Simulation summary

Compound; Space group; System; experiment; Method; Theoretical E_gap [eV]
Al2PAs; R3m, rhombohedral; P = 1 GPa; -; HSE06@PBE; 2.07
Mn2BiCl; P3m1, trigonal; -; -; revPBE; 0.23
PtPdVSi; Pmc21; -; -; DFT (PBEsol); 0.00
Ti2N2O; Cmc21; -; -; hybrid DFT (HSE06); 3.25
NbSi3C2Ge2; P3m1, trigonal; P = 6 GPa; -; PW91; 0.00
AuAg2Sn; Amm2, orthorhombic; fixed AuCu2Sn cell; -; PW91; 0.00
SnHfO4; Pnc2; -; -; HSE06@PBE; 4.79
zincblende MgS; -; -; -; DFT (PBEsol); 3.33
Sc3HfIr8; R3m, rhombohedral; -; -; PBE+rVV10L; 0.00
BaSb2O6; P-31m, trigonal; (0001) in-plane biaxial strain of +2.4%; -; PBE0; 4.68
zinc-blende GaAs; F-43m; -; band gap = 1.42 eV (zincblende, 300 K, spectroscopic ellipsometry); DFT (PBE); 0.50
YNbO4; Cmmm, orthorhombic; P = 2.5 GPa; YNbO4 (C2/c): optical gap = 4.4 eV (at an unstated temperature, from Tauc plots of transmittance, on a single crystal); GW (G0W0 from PBE); 3.54